Computed values

We ran PBE on Li2TaAsO6 in R3 and found that its volume is 10 Å³/atom. When beta-Ge3N4 (-1% (0001) biaxial strain) is calculated with PBE, the volume is 13 Å³/atom. When anti-CdCl2-type Cs2O (+2.4% (0001) biaxial strain) is calculated with PET-MAD-S 1.6 (machine-learned potential) (remark: doubtful: it relaxed to a cell whose proportions differ from the given one's by over 8%), the volume is 33 Å³/atom. As measured, unstrained Cs2O (R-3m) has a volume of 33.10 Å³/atom (diffraction). When NbMoO4 (niobium molybdenum oxide) in No. 12 (-2.4% (010) biaxial strain) is calculated with r²SCAN, the volume is 11 Å³/atom. We ran PBE on Cd4SeTe3 in No. 8 (+2.4% (100) biaxial strain) and found that its volume is 35 Å³/atom. We ran WC on GeSnO3 in No. 221 and found that its volume is 13 Å³/atom. When Mo2S3Te in No. 156 is calculated with PBE+D3(BJ), the volume is 19 Å³/atom. When rutile-type ZrO2 in No. 136 (-1.2% (100) biaxial strain) is calculated with r²SCAN, the volume is 13 Å³/atom. As measured, unstrained ZrO2 (P21/c) has a volume of 11.88 Å³/atom (diffraction). When delafossite PdCoO2 in R-3m (-1.5% uniaxial strain along [11-20]) is calculated with PET-OMat-S (machine-learned potential), the volume is 10 Å³/atom. We ran PBEsol on Ag3Al5 intermetallic in No. 123 (+1% (001) biaxial strain) and found that its volume is 17 Å³/atom. When Sr2HfTiO6 (strontium hafnium titanium oxide) in No. 225 is calculated with PET-MAD-S 1.6 (machine-learned potential), the volume is 13 Å³/atom. We ran PBE on SrMgH4 (strontium magnesium hydride) in No. 36 (external pressure of 6 GPa) and found that its volume is 11 Å³/atom. We ran PBE on Ca7Ni4Ge13 (calcium nickel germanide) in No. 83 and found that its volume is 20 Å³/atom. When Gd3AuB4 (gadolinium gold boride) in No. 71 is calculated with PBE+U, the volume is 17 Å³/atom. When CrB-type CaSi in No. 63 (external pressure of 8 GPa) is calculated with PBE, the volume is 21 Å³/atom. In the lab, CaSi (Cmcm) at ambient pressure shows a volume of 24.22 Å³/atom (diffraction). We ran MS2 on Au in No. 229 and found that its volume is 17 Å³/atom. In the lab, Au (Fm-3m) shows a volume of 16.88 Å³/atom (293 K, diffraction). When BaCaTiO4 (barium calcium titanium oxide) in No. 107 (+0.8% (100) biaxial strain) is calculated with rigid-ion Morse (force field), the volume is 14 Å³/atom. When MnFe2 intermetallic in No. 12 is calculated with MEAM (force field), the volume is 12 Å³/atom. We ran r²SCAN on WMo7N8 in P3m1 and found that its volume is 10 Å³/atom. When PbTi2GeO6 in No. 99 is calculated with PBEsol, the volume is 13 Å³/atom. We ran PBEsol on Pt3Zn3Sn2 intermetallic in No. 25 (uniaxial [100] strain of -0.8%) and found that its volume is 17 Å³/atom. We ran PBEsol on Ag10Cu2Sn3Sb in Pm (+1.6% uniaxial strain along [010]) and found that its volume is 18 Å³/atom. When PbGeO2 in No. 8 is calculated with vdW-DF-cx, the volume is 17 Å³/atom. We ran PBE on Y2ScInN4 (yttrium scandium indium nitride) in No. 119 and found that its volume is 14 Å³/atom. We ran PBE+U on Ni2GaO4 in Fd-3m and found that its volume is 10 Å³/atom. We ran r²SCAN on Ca3Pb intermetallic in No. 221 (-2% (110) biaxial strain) and found that its volume is 31 Å³/atom. We ran r²SCAN on α-Cr2O3 (+1% (10-10) biaxial strain) and found that its volume is 10 Å³/atom. In experiments on unstrained Cr2O3 (R-3c), the volume is 9.65 Å³/atom (diffraction). When NbMoO5 (niobium molybdenum oxide) in No. 38 is calculated with CHGNet 0.3.0 (machine-learned potential), the volume is 14 Å³/atom. When InGaScAlO6 in No. 8 (-0.75% (001) biaxial strain) is calculated with PBE, the volume is 12 Å³/atom. We ran PBEsol on antiperovskite Sc3InN in No. 221 (-4.5% (001) biaxial strain) and found that its volume is 16 Å³/atom. Experimentally, unstrained Sc3InN (Pm-3m) has a volume of 17.60 Å³/atom (diffraction). When HfN (hafnium nitride) in No. 194 (external pressure of 5 GPa) is calculated with PBEsol, the volume is 11 Å³/atom. Experimentally, HfN (Fm-3m) at ambient pressure has a volume of 11.53 Å³/atom (diffraction). When KBiZr2O6 (potassium bismuth zirconium oxide) in No. 25 (uniaxial [010] strain of +2.4%) is calculated with PBE, the volume is 15 Å³/atom.